DFT results

Ta2Nb2BC (P-3m1), (10-10)-oriented surface, t_film = 5.4 Å / rev-vdW-DF2 / workfunction 4.05 eV
MgPbO2 (P4/nmm), (100)-oriented surface, t_film = 6.4 Å / DFT-PBE / mean nearest-neighbor separation 2.071 Å / slab thickness between the outermost nuclei 5.608 Å / closest atom–atom distance 1.895 Å
hcp Re / DFT-r2SCAN / DOS within ~0.4 eV of E_F 0.787 states/eV per atom
In3Al2P5 (Cm), neutral O interstitial, 30-atom cell / DFT-PBE / greatest distance moved by any host atom 0.417 Å
orthorhombic RuB2, (100)-oriented surface, t_film = 7.1 Å / DFT-PBEsol / workfunction 4.98 eV
fcc Co, (110)-oriented surface, t_film = 7.4 Å / DFT-PBEsol / mean nearest-neighbor separation 2.343 Å / slab thickness between the outermost nuclei 5.878 Å / closest atom–atom distance 2.332 Å
Ga2AlAs3 (P3m1), point defect V_Al^×, 24-site supercell / DFT-PBE / computed width of the largest electronic gap close to E_F 0.376 eV / computed gap between the highest occupied and lowest unoccupied levels 0.000 eV
tetragonal InTe (I4/mcm) / PET-OMat-S (machine-learned potential) / V/N 33.8 Å3/atom; vs measured: InTe (Fm-3m): volume = 29.22 Å³/atom (diffraction)
rutile TiO2 (P42/mnm), (001) surface, 5.9 Å film / HSEsol / EA 3.77 eV; vs measured: TiO2 (rutile, P42/mnm): electron affinity = 4 eV (single crystal, derived from Au barrier height, assuming effective mass 9 m0, Au Schottky barrier)
NbSiC2 (Cm) / MACE-MPA-0 (machine-learned potential) / formation energy 0.05 eV atom⁻¹
BC8 Si, point defect As_Si, site fraction 1/32 / PET-OMAD-S (machine-learned potential) / ΔE_sub 0.27 eV
AgCuBr2 (R3m), (11-20)-oriented surface, t_film = 8.4 Å / DFT-PBEsol / EA 4.32 eV